When Sc2YLaO6 (space group #156) is calculated with PBEsol, the theoretical energy gap is 3.48 eV. We ran HSE06@PBE on ZrSiO4 (space group #3) and found that its theoretical energy gap is 6.67 eV. Experiment gives ZrSiO4 (I41/amd) a band gap of 7.1 eV (estimate from synchrotron-excited luminescence spectra). We ran HSE06@PBE on 4H-ZnS (space group P63mc) (-0.8% biaxial strain in the (0001) plane) and found that its theoretical energy gap is 3.45 eV. In experiments on unstrained ZnS (4H, P63mc), the band gap is 3.85 eV. We ran PBEsol0 on Cd2CaSb2 (space group #164) (remark: doubtful: the step to a band edge, which was taken from another method's bands, may not hold here) and found that its theoretical energy gap is 1.16 eV. We ran LDA on ReMo3S8 (space group #25) ((010) biaxial strain, ε∥ = -3%, ε⊥ = 0) and found that its theoretical energy gap is 0.00 eV. When Si5C3 (space group #215) is calculated with r²SCAN+D3(BJ), the theoretical energy gap is 0.00 eV. When TaYO4 (space group #115) is calculated with HSEsol, the theoretical energy gap is 3.84 eV. In the lab, TaYO4 (phase not stated) shows an optical gap of 5.2 eV (luminescence excitation spectrum). We ran r²SCAN on antifluorite SnMg2 (space group #225) and found that its theoretical energy gap is 0.18 eV. Experimentally, it has a band gap of 0.21 eV (antifluorite, 298 K). We ran SCAN on Tl3La (space group #221) (with the lattice vectors of LaIn3) and found that its theoretical energy gap is 0.00 eV. When unstrained Tl3La (AuCu3 type, Pm-3m) is measured, the band gap is 0 eV (a metal, no gap). When CuAu-ordered Ga2PAs is calculated with PBEsol0, the theoretical energy gap is 2.13 eV. Experimentally, Ga2PAs (alloy, F-43m) has a band gap of 2.0 eV (300 K). We ran PBE0 on Al2CS (space group #156) (with the lattice vectors of Ga2CS) and found that its theoretical energy gap is 3.25 eV. We ran LDA on a nanosheet of NiI2 (remark: doubtful: the gap is so narrow that the bands may be crossed or inverted) and found that its theoretical energy gap is 0.07 eV.